Computed values

V2O5 (vanadia) (Pmm2) was studied in PET-OMat-S (machine-learned potential), where its atomic volume equals 11.0 Å3/atom. When V2O5 (Pmmn) is measured, the volume is 12.91 Å³/atom (diffraction).